formula	symmetry	system	method	result	measured
fcc Cu	-	-	PBEsol	enthalpy of formation 0.0 eV atom⁻¹	-
orthorhombic Sc4IrTe	Pnma	-	r2SCAN+rVV10	crystallographic density Dx 6.44 g/cm^3; ΔE vs. competing phases 1 meV/atom; E_coh per atom 5.41 eV atom⁻¹; total density of states (TDOS) at EF 0.72 per eV per atom	-
PbCl2-type BaCl2	-	-	r²SCAN	volume per atom 30 A^3/atom	volume = 29.24 Å³/atom (diffraction)
orthorhombic ZnAl2GeN4	Pmn21	temperature: 300	Boltzmann equation in r2SCAN	directionally averaged lattice thermal conductivity κL at 300 K from the r2SCAN phonon BTE 70.69 W/m-K; minimum over directions of the lattice thermal conductivity κl at 300 K from r2SCAN Boltzmann transport 62.17 W/m-K; ratio of maximum to minimum directional lattice thermal conductivity at 300 K from the Boltzmann transport equation with the r2SCAN functional 1.21; mean relative phonon linewidth at 300 K (BTE, r2SCAN) 0.44 %; off-diagonal share of the lattice thermal conductivity at 300 K from r2SCAN Boltzmann transport 0.22 %	-